Compound, Space group, Theory, Result, experiment
CGeW2, #194, MACE-MPA-0 (machine-learned potential), Hill shear modulus 82.01 GPa; aggregate Young's modulus Y (VRH) 219.6 GPa; C11 330.1 GPa; C12 151.8 GPa; C13 189.3 GPa; C33 322.9 GPa, -
Cd2S3Sn2Te, #156, PET-OMat-S (machine-learned potential), Hill shear modulus 5.02 GPa; aggregate Young's modulus Y (VRH) 14.32 GPa; C11 45.12 GPa; C12 42.28 GPa; C13 20.10 GPa; C33 44.17 GPa, -
ordered Ge2.5Si0.5N4, #216, PET-MAD-S 1.6 (machine-learned potential), Hill shear modulus 185.6 GPa; aggregate Young's modulus Y (VRH) 448.4 GPa; C11 419.1 GPa; C12 174.4 GPa; C44 245.4 GPa, -
MgNiF4 (magnesium nickel fluoride), #65, PET-OMat-S (machine-learned potential), Hill shear modulus 38.90 GPa; aggregate Young's modulus Y (VRH) 103.2 GPa, -
TaTi3Si4 (tantalum titanium silicide), #47, PET-OMAD-S (machine-learned potential), Hill shear modulus 51.66 GPa; aggregate Young's modulus Y (VRH) 138.2 GPa, -
gallium nitride, -, GFN1-xTB (tight binding), Hill shear modulus 52.93 GPa; aggregate Young's modulus Y (VRH) 134.5 GPa; C11 175.8 GPa; C12 64.69 GPa; C13 49.40 GPa; C33 201.1 GPa, "shear modulus 118 GPa, Young's modulus 295 GPa (nanoindentation), C11 390 GPa (wurtzite), C12 145 GPa (wurtzite), C13 106 GPa (single crystal, 300 K), C33 398 GPa (single crystal, 300 K)"
gray arsenic, #166, DFT-PBE, Hill shear modulus 27.05 GPa; aggregate Young's modulus Y (VRH) 65.69 GPa; C11 128.4 GPa; C12 37.31 GPa; C13 25.79 GPa; C33 25.57 GPa, "Young's modulus 39 GPa, C11 123.6 GPa (295 K, quoted from Pace et al.), C12 19.7 GPa (α-As), C13 64.3 GPa (trigonal, single crystal, 298 K), C33 58.7 GPa (single crystal, ultrasonic pulse echo)"
AsNaSeTe, #160, DFT-PBEsol, Hill shear modulus 22.41 GPa; aggregate Young's modulus Y (VRH) 56.45 GPa; C11 82.80 GPa; C12 22.96 GPa; C13 22.87 GPa, -